* K3(B12H12)Br (R-3m): DFT-r2SCAN (remark: without LO-TO splitting) ω_max(Γ) 2627 1/cm
* Ti8AlC4 (I4/m): DFT-r2SCAN (remark: without LO-TO splitting) ω_max(Γ) 680 1/cm
* HgSe (P63/m): r²SCAN+rVV10 (remark: without LO-TO splitting) ω_max(Γ) 203 1/cm; vs experimental value: HgSe (F-43m): highest zone-centre phonon = 133 cm⁻¹ (90 K, Raman scattering)
* CdBeTe2 (P-4m2): r²SCAN+rVV10 (remark: without LO-TO splitting) ω_max(Γ) 445 1/cm
* Cd3TeS2 (Fdd2): r²SCAN+rVV10 (remark: without LO-TO splitting) ω_max(Γ) 291 1/cm
* La2IrCuAs2O2 (P-4m2): DFT-r2SCAN (remark: has imaginary modes; without LO-TO splitting) ω_max(Γ) 410 1/cm
* Ba4FeRuO8 (Cmmm): r²SCAN+U (remark: without LO-TO splitting) ω_max(Γ) 686 1/cm
* ordered Sr0.5Ca0.5WO4 (I-4m2): DFT-r2SCAN (remark: without LO-TO splitting) ω_max(Γ) 984 1/cm
* GdYO3 (Pnma): DFT-r2SCAN (remark: has imaginary modes; without LO-TO splitting) ω_max(Γ) 631 1/cm
* BaNb2O4 (Pbcm): DFT-r2SCAN (remark: without LO-TO splitting) ω_max(Γ) 682 1/cm
* SrMg(SO4)2 (R-3): DFT-r2SCAN (remark: without LO-TO splitting) ω_max(Γ) 1178 1/cm
* rhodonite (CaMn4Si5O15): r²SCAN+U (remark: without LO-TO splitting) ω_max(Γ) 1100 1/cm
* Ba6Bi2Te3O18 (Immm): DFT-r2SCAN (remark: has imaginary modes; without LO-TO splitting) ω_max(Γ) 716 1/cm
* MgScGaO4 (Imma): DFT-r2SCAN (remark: without LO-TO splitting) ω_max(Γ) 711 1/cm
* NiPdSi2 (P21/m): DFT-r2SCAN (remark: without LO-TO splitting) ω_max(Γ) 396 1/cm
* CaZn2F6 (C2/m): DFT-r2SCAN (remark: without LO-TO splitting) ω_max(Γ) 491 1/cm